{"formula": "paraelectric thiourea (CH4N2S)", "case": "under 8 GPa pressure", "xc": "DD-r²SCANH", "calculated bandgap energy [eV]": 4.95}
{"formula": "Rb2CuBr7", "sg": "#139", "xc": "GW (G0W0@PBE)", "calculated bandgap energy [eV]": 1.78}
{"formula": "tetragonal BaTiO3", "sg": "P4mm", "xc": "HSE06", "calculated bandgap energy [eV]": 3.15, "measured": "band gap 3.1 eV (powder, diffuse reflectance)"}
{"formula": "gamma-germanium nitride", "case": "(110)-plane biaxial strain: -2.4%, cell clamped out of plane", "xc": "mBJ", "calculated bandgap energy [eV]": 3.56}
{"formula": "silver gallium sulfide", "sg": "#156", "xc": "r²SCAN+rVV10", "calculated bandgap energy [eV]": 1.20, "measured": "AgGaS2 (chalcopyrite, I-42d): band gap 2.7 eV (298 K)"}
{"formula": "VSnS4", "sg": "#82", "xc": "r2SCAN", "calculated bandgap energy [eV]": 0.00}
{"formula": "C11H7N", "sg": "#4", "case": "+2.25% (001) biaxial strain", "xc": "HSE06+D3(BJ)", "calculated bandgap energy [eV]": 3.42}
{"formula": "gamma-Ge2SiN4", "xc": "HSE06@PBE", "calculated bandgap energy [eV]": 2.94}
{"formula": "Ta2TiGe", "sg": "Cmcm", "xc": "HSE06", "calculated bandgap energy [eV]": 0.00}
{"formula": "TlInCuCl2Br2", "sg": "Cmmm", "xc": "PBEsol+DMFT", "calculated bandgap energy [eV]": 0.00}
{"formula": "YNiSb", "sg": "#216", "xc": "PBEsol", "calculated bandgap energy [eV]": 0.31}
{"formula": "NbRuCoAl", "sg": "#216", "xc": "PBEsol+DMFT", "calculated bandgap energy [eV]": 0.00}